Task: estimate the DFT-LDA result for Ba3Ac2Sb2Se3 (space group R3m) (compare: mixture).
Answer: V_LDA 35.27 Å3/atom and LDA formation energy -1.702 eV/atom

Task: estimate the r2SCAN meta-GGA result for VIrB (space group Pnma).
Answer: ρ 12.51 g/cm³, energy above the convex hull of competing phases 190 meV per atom, atomization energy per atom 6.52 eV/atom and D(EF) 0.67 per eV per atom

Task: estimate the DFT (PBE) result for YMnO4 (space group I4_1/amd).
Answer: ρ 4.30 g/cm³, energy above the convex hull of competing phases -39 meV per atom and atomization energy per atom 5.86 eV/atom

Task: estimate the HSE06 hybrid DFT result for silicon arsenide (space group P6_3/mmc).
Answer: theoretical bandgap 1.28 eV
In experiments on SiAs (C2/m), the band gap is 1.45 eV (powder, diffuse reflectance).